We ran PBE on AuAgCu2 (P4/mmm, no. 123) (remark: doubtful: it relaxed to a cell whose proportions differ from the given one's by over 8%) and found that its formation energy from the elements is 0.0 eV atom⁻¹.
When Ti2AlN3 (C2/m, no. 12) is calculated with PET-OMat-S (machine-learned potential), the formation energy from the elements is -1.5 eV atom⁻¹.
When TaSi7C8 (P3m1, no. 156) is calculated with PBE, the formation energy from the elements is -0.2 eV atom⁻¹.
When HfSe2 (P63/mmc, no. 194) is calculated with PBE+D3(BJ), the formation energy from the elements is -1.2 eV atom⁻¹.
We ran LDA on HgSnN2 (P-6m2) (remark: doubtful: it includes the strain energy of another functional's geometry) and found that its formation energy from the elements is 0.9 eV atom⁻¹.
When beta-Si3N4 (P63 before optimization) is calculated with PBE, the formation energy from the elements is -1.1 eV atom⁻¹. Experiment gives it a formation enthalpy of -828 kJ/mol (powder, 298.15 K, fluorine combustion calorimetry).
We ran MACE-MPA-0 (machine-learned potential) on TiZrCu (I4mm, no. 107) and found that its formation energy from the elements is -0.1 eV atom⁻¹.
We ran MACE-MPA-0 (machine-learned potential) on Nb2Co3Ag (R-3m) and found that its formation energy from the elements is 0.2 eV atom⁻¹.